According to rigid-ion Morse (force field), a (11-20) slab of Zn<sub>2</sub>MgO<sub>3</sub> [P3m1, trigonal] (6.5 Å thick film) has a surface energy of 1.28 J m⁻². According to DFT-PBE, a (110) slab of NiCoFe<sub>2</sub> [Pmmm, orthorhombic] (6.2 Å thick film) has a magnetization M of 1.99 μB/atom. According to DFT-PBEsol, a Ga-for-Si substitution (Ga<sub>Si</sub>) (site 1 of 2) in α-silicon nitride (substitution level 1/12) has a length of lattice vector a of 7.846 Å, a lattice parameter c of 5.652 Å, an avg. dopant–NN distance (4 neighbors) of 1.879 Å and a ΔV/V (per-atom volumes) of 2.133 %. At the DFT-PBEsol level, an Ag-for-Cu substitution (Ag<sub>Cu</sub>) in copper cobalt sulfide [I4<sub>1</sub>/amd, tetragonal] (substitution level 1/4) shows a length of lattice vector a of 6.640 Å, a lattice parameter c of 9.409 Å, an avg. dopant–NN distance (4 neighbors) of 2.361 Å and a ΔV/V (per-atom volumes) of 2.204 %. According to DFT-PBEsol, a (11-20) film of AgAu (approx. thickness 7 Å, Cu instead of the outermost Ag) (remark: doubtful) has a mean density of states in a window of roughly ±0.2 eV centred on E<sub>F</sub> of 0.384 states/eV per atom. According to WC, a Sb-for-Ge substitution (Sb<sub>Ge</sub>) (next to 1 Pb and 3 Si) in PbSiGe<sub>2</sub> [R3m, rhombohedral] (substitution level 1/14) has a mean density of states in a window of roughly ±0.4 eV centred on E<sub>F</sub> of 0.221 states/eV per atom. According to DFT-r2SCAN, eta-Sn<sub>4</sub>Au [Ccce, orthorhombic] (remark: doubtful: it includes the strain energy of another functional's geometry) has a ΔE<sub>f</sub> of 0.02 eV atom⁻¹. Measurements on Sn4Au (Aea2) find a formation enthalpy of -39.5 kJ/mol, or -0.08188 eV/atom (solution calorimetry). According to DFT-PBEsol, a (11-20) slab of TiKPBr [R3m, rhombohedral] (5.7 Å thick film) (remark: doubtful: the cells may differ in a second way, such as a distortion that only some of them made, so their differences needn't come from the stated change) has an ionization potential (IP) of 3.42 eV.